barium copper gold oxide Ba₂CuAuO₄ (P4/mmm), (100)-plane biaxial strain: -1% / GGA-PBEsol (remark: without LO-TO splitting) / highest zone-center phonon: 605 cm⁻¹
SrRuCuSi2 (I-4m2) / PET-OMat-S (machine-learned potential) (remark: without LO-TO splitting) / highest zone-center phonon: 335 cm⁻¹
MgZnCd5Te7 (Cm), at 1 GPa / GGA-PBEsol (remark: without LO-TO splitting) / highest zone-center phonon: 262 cm⁻¹
CuCNS (P6₃mc), shear strain of +1.8% between the [0001] and [11̄00] directions / r²SCAN (remark: without LO-TO splitting) / highest zone-center phonon: 2207 cm⁻¹; vs expt.: unstrained CuCNS (3-layer polytype, R3m): highest zone-centre phonon 2173 cm⁻¹ (powder, Raman)
InSbS₃ (C2/m), (100)-plane biaxial strain: +1% / rVV10 (remark: without LO-TO splitting) / highest zone-center phonon: 292 cm⁻¹
Li3UO4 (I4/mmm) / MACE-MPA-0 (machine-learned potential) (remark: without LO-TO splitting) / highest zone-center phonon: 537 cm⁻¹
AsSeCl (C2/m) / HSE06+D3(BJ) (remark: without LO-TO splitting) / highest zone-center phonon: 289 cm⁻¹
Hf-Re compound HfRe (Pm3̄m) / GGA-PBEsol (remark: without LO-TO splitting) / highest zone-center phonon: 175 cm⁻¹
ordered Zr₀.₅Ti₀.₅As (R3̄m) / PET-OMat-S (machine-learned potential) (remark: without LO-TO splitting) / highest zone-center phonon: 240 cm⁻¹
W-Mo-Ir-Pt compound W₂Mo₂Ir₃Pt (Cmm2) / GGA-PBEsol (remark: without LO-TO splitting) / highest zone-center phonon: 232 cm⁻¹
Y-Ag compound Y₅Ag (P4/mmm) / SevenNet-0 (machine-learned potential) (remark: without LO-TO splitting) / highest zone-center phonon: 129 cm⁻¹
monoclinic wolframite-type copper tungstate (P2/c), (010)-plane biaxial strain: +2% / PET-OMat-S (machine-learned potential) (remark: not the ground state; without LO-TO splitting) / highest zone-center phonon: 855 cm⁻¹; vs expt.: unstrained CuWO4 (P-1): highest zone-centre phonon 906 cm⁻¹ (single crystal, Raman scattering)